First-principles data

Li₄As₂O₇ (space group No. 2)
functional: r2SCAN shifted to the HSE06 gap
principal refractive index at 589 nm (axis nearly normal to the ab plane): 1.64
index of refraction at 7° to the b-axis for a wavelength of 589 nm: 1.64
refractive index (589 nm, nearly ⊥ bc plane): 1.65

leiteite (ZnAs₂O₄)
functional: r2SCAN+rVV10 shifted to the HSE06 gap
refractive index (589 nm, 21° from c): 1.96
real part of the refractive index for E ∥ b at 589 nm: 1.98
refractive index at 589 nm in a direction 20° from the a axis: 2.03
observed: refractive index 1.88 (leiteite, single crystal, at 589 nm, middle principal value)

BaCu2Si (space group Pmmn)
functional: r2SCAN
electronic DOS at the Fermi energy: 0.28 per eV per atom

Sr2MnUO6 (space group P21/c)
functional: r2SCAN+U
formation enthalpy: -3.11 eV per atom

Ba₂Ni₅Sn₄ (space group No. 12)
functional: r2SCAN
ε′(633 nm): -1.3
imaginary dielectric function ε2(633 nm): 12

Mn₂ZrNbO₈ (space group No. 65)
functional: r2SCAN+U
mean Bader charge on manganese atoms: 1.98 e
mean Bader charge on zirconium atoms: 2.68 e
mean Bader charge on niobium atoms: 2.86 e
mean Bader charge on oxygen atoms: -1.19 e

Mg₄Pt₂AlGe (space group No. 187)
functional: r2SCAN
Pt 5d PDOS at EF (states/eV/Pt atom): 0.10
Al 3p PDOS at EF (states/eV/Al atom): 0.33
Ge 4s PDOS at EF (states/eV/Ge atom): 0.038
Ge 4p PDOS at EF (states/eV/Ge atom): 0.25

Ca₂AgSn (space group No. 123)
functional: r2SCAN
imaginary part of the interband dielectric function at 3 eV: 8.5
imaginary part of the interband dielectric function at 5 eV: 3.8

Na3Sr2PaTe6 (space group C2/m)
functional: r2SCAN+rVV10
cell volume per atom: 33.6 Å3/atom

CoRh2Ir8 (space group C2/m)
functional: r2SCAN
Co 3d PDOS at EF (states/eV/Co atom): 1.07
Rh 4d PDOS at EF (states/eV/Rh atom): 1.08
Ir 5d PDOS at EF (states/eV/Ir atom): 0.86

TlUBr₄ (space group No. 15)
functional: r2SCAN+U
principal component of the electric field gradient at the thallium site: 6.48 ×10²¹ V/m²
ηQ(Tl): 0.10

CsNaLiH₃ (space group No. 63)
functional: r2SCAN
electron density-of-states effective mass: 1.2 m₀
CB effective density of states at room temperature: 3.5e+19 per cm³
energy distance from the lowest conduction band to the next: 0.00 eV
effective mass of holes: 0.88 m₀
valence band DOS mass: 1.1 m₀
effective DOS Nv (T = 300 K): 3e+19 per cm³

Cr₂GeVTe₆ (space group No. 146)
functional: r2SCAN+rVV10
Cr 3d PDOS at EF (states/eV/Cr atom): 0.31
Ge 4s PDOS at EF (states/eV/Ge atom): 0.16
Ge 4p PDOS at EF (states/eV/Ge atom): 0.051
V 3d PDOS at EF (states/eV/V atom): 1.25
Te 5s PDOS at EF (states/eV/Te atom): 0.015
Te 5p PDOS at EF (states/eV/Te atom): 0.23

Ba₃Ag₄Zn₂ (space group No. 12)
functional: r2SCAN
Ba 5d PDOS at EF (states/eV/Ba atom): 1.03
Ag 4d PDOS at EF (states/eV/Ag atom): 0.032
Zn 3d PDOS at EF (states/eV/Zn atom): 0.005

Hf₂TaCo (space group No. 123)
functional: r2SCAN
hyperbolic bandwidth: 0.00 eV
mean ε2 over 800–2500 nm (interband only, no Drude term): 38

La5ZnGe2 (space group I4/mcm)
functional: r2SCAN
magnetic moment: 0.09 μB/atom

Tl₂Gd₃Cu₅S₈ (space group No. 8)
functional: r2SCAN
Cu 3d orbital occupancy per atom: 9.7
DOS-weighted average of E − E_VBM over occupied Cu 3d states: -2.12 eV
S 3p orbital occupancy per atom: 4.8
DOS-weighted average of E − E_VBM over occupied S 3p states: -3.48 eV

Pb2O(OH)I (space group C2/m)
functional: r2SCAN+rVV10
mean Bader charge on lead atoms: 1.30 e
mean Bader charge on oxygen atoms: -1.26 e
mean Bader charge on hydrogen atoms: 0.56 e
mean Bader charge on iodine atoms: -0.64 e

Pd₂AuGa₂ (space group No. 127)
functional: r2SCAN
intraband plasma frequency: 5.53 eV
root-mean-square Fermi velocity: 7.83 ×10⁵ m/s
product of electrical resistivity ρ and carrier mean free path λ: 13.5 ×10⁻¹⁶ Ω m²
smallest intraband plasma frequency: 5.31 eV
largest principal plasma frequency: 5.94 eV
resistivity scaling figure of merit ρλ for the best axis: 10.9 ×10⁻¹⁶ Ω m²

MnInSn₂Se₅ (space group No. 36)
functional: r2SCAN+rVV10
mean Bader charge on manganese atoms: 1.15 e
mean Bader charge on indium atoms: 1.11 e
mean Bader charge on tin atoms: 0.94 e
mean Bader charge on selenium atoms: -0.83 e

EuNiAl₄Si₂ (space group No. 123)
functional: r2SCAN
intraband plasma frequency: 3.46 eV
root-mean-square Fermi velocity: 5.68 ×10⁵ m/s
product of electrical resistivity ρ and carrier mean free path λ: 25.2 ×10⁻¹⁶ Ω m²
smallest intraband plasma frequency: 3.05 eV
largest principal plasma frequency: 3.65 eV
resistivity scaling figure of merit ρλ for the best axis: 23.3 ×10⁻¹⁶ Ω m²

Mn₃Fe (space group No. 47)
functional: r2SCAN
imaginary part of the interband dielectric function at 3 eV: 18
imaginary part of the interband dielectric function at 5 eV: 7.4

Pb3VBr2Cl6 (space group C2/m)
functional: r2SCAN+U+rVV10 shifted to the HSE06 gap
refractive index n (λ → ∞): 2.05
ion-clamped dielectric constant: 4.19
refractive index n (λ = 589 nm): 2.12
Δn (long-wavelength limit): 0.112
Δn at 589 nm: 0.132
lowest photon energy with direct absorption coefficient α_dir ≥ 1 μm⁻¹: 3.29 eV

Ti₅NbZn₂ (space group No. 139)
functional: r2SCAN
reflectance at 450 nm: 52 %
reflectance at 550 nm: 54 %
reflectance at 633 nm: 54 %
reflectance at 650 nm: 55 %

LiNiGeO₄ (space group No. 74)
functional: r2SCAN+U
Ni magnetic moment: 0.99 Bohr magnetons

Mg3Ni20B6 (space group Fm-3m)
functional: r2SCAN
cell volume per atom: 9.9 Å3/atom
observed: volume 10.18 Å³/atom (diffraction)

Cs₂Al₂ZrMo₆O₂₄ (space group No. 2)
functional: r2SCAN
theoretical direct gap Eg^dir: 4.00 eV

K7LiSi8 (space group Pa-3)
functional: r2SCAN
mean Bader charge on potassium atoms: 0.76 e
mean Bader charge on lithium atoms: 0.86 e
mean Bader charge on silicon atoms: -0.78 e

Na3Cr2ZrTe6 (space group C2/m)
functional: r2SCAN+rVV10
Cr 3d PDOS at EF (states/eV/Cr atom): 1.09
Zr 4d PDOS at EF (states/eV/Zr atom): 1.03
Te 5s PDOS at EF (states/eV/Te atom): 0.029
Te 5p PDOS at EF (states/eV/Te atom): 0.28

Sc2CoRh (space group P4/mmm)
functional: r2SCAN
principal component of the electric field gradient at the scandium site: -1.14 ×10²¹ V/m²
ηQ(Sc): 0.67
Sc NQCC (absolute value): 6.08 MHz
frequency of the uppermost Sc NQR line: 1.24 MHz
principal component of the electric field gradient at the cobalt site: -0.37 ×10²¹ V/m²
ηQ(Co): 0.00

CaMoO₃ (space group No. 14)
functional: r2SCAN+U
elastic tensor component C44: 110 GPa
elastic tensor component C55: 83.9 GPa
elastic tensor component C66: 67.1 GPa
elastic tensor component C15: -17.2 GPa
elastic tensor component C25: 6.2 GPa
elastic tensor component C35: -0.3 GPa

MnPO₄ (space group No. 2)
functional: r2SCAN+U
bulk-to-shear modulus ratio: 1.48
longitudinal sound velocity: 5.85 km s⁻¹
transverse speed of sound: 3.49 km s⁻¹
average speed of sound: 3.86 km s⁻¹
Debye temperature TD: 498 K
minimum lattice thermal conductivity κ_min: 1.3 W m⁻¹ K⁻¹